Simulation summary

At the GGA-PBE level, cubic NbC shows an average DOS within approximately ±0.2 eV of the Fermi level of 0.374 states/eV per atom and a Fermi-surface average of vF of 7.992 10⁵ m/s.
According to revPBE, Li3Ga2 (#166) has an average DOS within approximately ±0.2 eV of the Fermi level of 0.184 states/eV per atom.
At the PW91 level, CaNi2P2 (#139) shows an average DOS within approximately ±0.2 eV of the Fermi level of 0.429 states/eV per atom.
At the r²SCAN level, Ti2Ag (#139) shows an average DOS within approximately ±0.2 eV of the Fermi level of 0.603 states/eV per atom, a Fermi-surface average of vF of 3.568 10⁵ m/s, a direction-averaged ωp of 3.962 eV, an in-plane Drude plasma frequency of 3.677 eV, a c-axis unscreened plasma energy of 4.479 eV and a bulk resistivity × MFP, directional mean of 14.74 10⁻¹⁶ Ω m².
According to GGA-PBE, Zr3NbN4 (#65) has an average DOS within approximately ±0.2 eV of the Fermi level of 0.396 states/eV per atom.
At the r²SCAN level, B32 LiAl (-1% axial strain in the [110] direction) shows an average DOS within approximately ±0.2 eV of the Fermi level of 0.134 states/eV per atom, a strain energy of 0.469 meV per atom and a uniaxial stress (tension positive) of -1.017 GPa.
According to GGA-PBE, Hf2TaC2N (#156) has an average DOS within approximately ±0.2 eV of the Fermi level of 0.269 states/eV per atom.
At the GGA-PBE level, rock salt SnAs (#225) (+2% axial strain in the [001] direction) shows an average DOS within approximately ±0.2 eV of the Fermi level of 0.338 states/eV per atom, a Fermi-surface average of vF of 14.09 10⁵ m/s, a strain energy of 3.888 meV per atom and a uniaxial stress (tension positive) of 2.444 GPa.
According to GGA-PBEsol, NbRh (P4/mmm) has an average DOS within approximately ±0.2 eV of the Fermi level of 0.805 states/eV per atom, a Fermi-surface average of vF of 6.212 10⁵ m/s, a direction-averaged ωp of 7.711 eV, an in-plane Drude plasma frequency of 7.658 eV, a c-axis unscreened plasma energy of 7.815 eV and a bulk resistivity × MFP, directional mean of 5.644 10⁻¹⁶ Ω m².
According to optB88-vdW, Cu3AsS4 (#121) (with the lattice vectors of Cu3SbS4) has an average DOS within approximately ±0.2 eV of the Fermi level of 0.274 states/eV per atom.
According to r²SCAN, rock salt HfN (#225) (at 10 GPa) has an average DOS within approximately ±0.2 eV of the Fermi level of 0.286 states/eV per atom, a Fermi-surface average of vF of 11.50 10⁵ m/s, a direction-averaged ωp of 9.585 eV and a bulk resistivity × MFP, directional mean of 6.437 10⁻¹⁶ Ω m². Experiment gives HfN (Fm-3m) a plasma energy of 7.3 eV (film, 295 K, Drude-Lorentz fit to published optical spectra).
At the vdW-DF level, B2 AuZn (Pm-3m) shows an average DOS within approximately ±0.2 eV of the Fermi level of 0.246 states/eV per atom and a Fermi-surface average of vF of 14.87 10⁵ m/s.
At the GGA-PBEsol level, HfRuTi2N4 (#99) shows an average DOS within approximately ±0.2 eV of the Fermi level of 0.527 states/eV per atom.
According to MS2, 4H-Ag (#194) (initial symmetry P63/mmc) has an average DOS within approximately ±0.2 eV of the Fermi level of 0.273 states/eV per atom.
According to r²SCAN, AlTi (P63/mmc) has an average DOS within approximately ±0.2 eV of the Fermi level of 1.064 states/eV per atom, a Fermi-surface average of vF of 3.236 10⁵ m/s, a Voigt–Reuss–Hill shear modulus of 53.21 GPa, a Young's modulus (Voigt–Reuss–Hill average) of 138.0 GPa, a C11 of 149.8 GPa and a C12 of 92.66 GPa. In the lab, AlTi (P4/mmm) shows a shear modulus of 58.5 GPa (single crystal, relaxed, resolved on {111}<11-2> slip system, from measured elastic constants) and a Young's modulus of 176 GPa.
According to GGA-PBEsol, NbRe (#67) has an average DOS within approximately ±0.2 eV of the Fermi level of 0.806 states/eV per atom, a Fermi-surface average of vF of 5.182 10⁵ m/s, a direction-averaged ωp of 6.829 eV and a bulk resistivity × MFP, directional mean of 6.802 10⁻¹⁶ Ω m².